formula  symmetry  case  experiment  theory  remark  result
TiNbSi₄  F222, no. 22  -  -  PBEsol  -  volume 14 Å³/atom
ordered Ga₀.₅In₀.₅SbTe₃  -  2D sheet  -  PBE  doubtful  electron affinity 4.6 eV
cubic perovskite cesium tin iodide  -  -  -  PET-OMAD-S (machine-learned potential)  -  shear modulus (Hill average) 6.93 GPa; Young's modulus (Hill average) 17.80 GPa; elastic constant C11 40.52 GPa; elastic constant C12 0.38 GPa; elastic constant C44 2.74 GPa
half-Heusler ScNiBi  -  -  -  PBEsol  -  theoretical band gap 0.2 eV
rubidium hydroxide  P2₁/m, no. 11  +1.6% biaxial strain in the (001) plane  -  B3LYP  -  theoretical band gap 4.9 eV
ordered Ge₀.₅Sn₀.₅O₂  Pmn2₁, no. 31  -  -  r2SCAN  doubtful: it includes the strain energy of another functional's geometry  formation energy -1.9 eV/atom
MoSiC₂  P3m1, no. 156  +3% biaxial strain in the (10-10) plane  -  r2SCAN  without LO-TO splitting  highest zone-center phonon 766 cm-1
FeCo₂Ni  C2/m, no. 12  -  -  PBE  -  lattice constant a 8.296 Å; lattice constant b 2.495 Å; lattice constant c 4.382 Å; density 8.627 g/cm³; mean distance to the nearest neighbour 2.493 Å; β of the conventional cell 99.47 °
ordered Sn₀.₂₅Si₀.₇₅  R3m, no. 160  -  -  GFN1-xTB (tight binding)  -  volume 24 Å³/atom
GeSSe  -  sheet, on the lattice of PtSSe  -  HSE03  -  theoretical band gap 0.8 eV
zinc-blende CdS  F-43m  at 3 GPa  CdS (sphalerite, F-43m) at ambient pressure: band gap = 2.42 eV (298 K)  PBE0  -  theoretical band gap 2.7 eV
GaY₂N₃  P3m1, no. 156  -  -  PBEsol  -  elastic Debye temperature 346.1 K
HfNiGe  F4̄3m, no. 216  -  -  PBE  -  electron effective mass 0.63 m_e
Zr₂Mo₅CrN₈  P2/m, no. 10  +2.4% biaxial strain in the (001) plane  -  PET-OMat-S (machine-learned potential)  -  volume 11 Å³/atom
Si2N2O  Cmc21  -1.2% uniaxial strain along [100]  -  PBEsol  -  hole mass (harmonic mean over directions) 2.284 m_e
Hf₂NbVO₈  Cmm2, no. 35  -1% uniaxial strain along [100]  -  PBEsol  -  volume 12 Å³/atom
W₂MoReSe₈  Pm, no. 6  +2.4% uniaxial strain along [100]  -  PBE+D3(BJ)  -  volume 20 Å³/atom
hcp Ag  P63/mmc  +0.75% biaxial strain in the (0001) plane  -  PET-OMat-S (machine-learned potential)  -  lowest optical phonon at the zone centre (negative if imaginary) 72.24 cm⁻¹
Sr2CaHf2O7  I4mm  -  -  PBEsol0  -  theoretical smallest direct gap 6.112 eV
W₃TiS₂Se₆  P3m1, no. 156  -  -  PBE+D3(BJ)  -  density of states within about 0.4 eV of the Fermi level 0.160 states/eV per atom
TiV₂NbO₈  C2/m, no. 12  +1% biaxial strain in the (010) plane  -  PET-OMat-S (machine-learned potential)  -  volume 11 Å³/atom
beta-Ga2O3  C2/m  -  volume = 10.44 Å³/atom (273 K, diffraction)  PBE  -  volume 11 Å³/atom
ordered Mg₀.₂₅Cd₀.₅Zn₀.₂₅S  P3m1, no. 156  on the lattice of MgCd2ZnSe4  -  PBEsol  -  theoretical band gap 1.2 eV
antiperovskite Ni₃ZnN  -  -  -  PET-OMat-S (machine-learned potential)  -  volume 11 Å³/atom